Formula & Symmetry & Case & measured & Method & Result \\
\hline
RbKAuAs & Ama2 & - & - & DD-RSH-CAM & calculated energy band gap 2.06 eV \\
In$_{3}$GaS$_{4}$Te$_{2}$ & Cm & - & - & DFT (r2SCAN) & mean electronic dielectric constant ε$_{∞}$ 5.468; polarization-averaged long-wavelength refractive index 2.338 \\
Co$_{2}$Pt$_{2}$CuAl & P4mm & - & - & LDA+SOC & density of states within about 0.2 eV of the Fermi energy 0.907 states/eV per atom; largest on-site spin moment 1.797 μB; maximum magnitude of the site-projected orbital moment 0.080 μB \\
magnesium metagermanate ilmenite & - & under uniaxial strain of -3% in the [0001] direction, other dimensions fixed & unstrained MgGeO3 (Pbca): optical gap = 5.68 eV (polycrystal, 295 K, diffuse reflectance) & hybrid DFT (HSE06) & calculated energy band gap 6.11 eV \\